compound  symmetry  case  functional  remark  result  measured
W2SSe3  P3m1  N substituting for S, 1 in 4  r2SCAN+D3(BJ)  -  unit cell dimension a 3.250 angstrom; lattice parameter c 12.86 angstrom; doped-site bond distance d_avg, averaged over the 3 nearest neighbours 2.004 angstrom; volume change per atom -1.164 %  -
rhombohedral BiFeO3  R3c, no. 161  Ti on the Fe site, 1 in 6  PBEsol  -  unit cell dimension a 5.564 angstrom; lattice parameter c 13.66 angstrom; doped-site bond distance d_avg, averaged over the 6 nearest neighbours 1.983 angstrom; volume change per atom 0.863 %  -
Mn6IrPt  P-6m2  Cu substituting for Mn (site 2 of 2), under +1% of biaxial strain in the (0001) plane, 8.33% Cu  PBE  doubtful  unit cell dimension a 5.250 angstrom  -
Ni3Sn4  C2/m, no. 12  -  PBE  -  unit cell dimension a 12.31 angstrom; b-axis lattice constant 4.099 angstrom; lattice parameter c 5.272 angstrom; D_calc 8.415 g/cm3; ⟨dNN⟩ 2.612 angstrom; conventional-cell β 105.1 deg  a = 12.214, b = 4.06, c = 5.219 Å (diffraction, on the paper's own axes), density = 8.65 g/cm³ (298 K)
Zr5Al2C3  R-3m, no. 166  -  PBEsol  -  unit cell dimension a 3.301 angstrom; lattice parameter c 51.43 angstrom  -
MgCu2-type ZrV2  -  Ta on the Zr site, 1 in 8  r²SCAN  -  unit cell dimension a 7.311 angstrom; doped-site bond distance d_avg, averaged over the 16 nearest neighbours 3.008 angstrom; volume change per atom -0.997 %  -
CuGaSSe  Cc, no. 9  Br on the S site, under +0.75% of biaxial strain in the (001) plane ({001} on the underlying tetragonal axes), 1 in 8  PBE  -  unit cell dimension a 7.865 angstrom; b-axis lattice constant 7.868 angstrom; lattice parameter c 6.810 angstrom; doped-site bond distance d_avg, averaged over the 4 nearest neighbours 2.702 angstrom; volume change per atom 2.610 %  -
3R-MoSSe  R3m, no. 160  Sb on the Se site, 14.3% Sb  PBE+D3(BJ)  -  unit cell dimension a 3.241 angstrom; lattice parameter c 18.23 angstrom; doped-site bond distance d_avg, averaged over the 3 nearest neighbours 2.740 angstrom; volume change per atom 0.223 %  -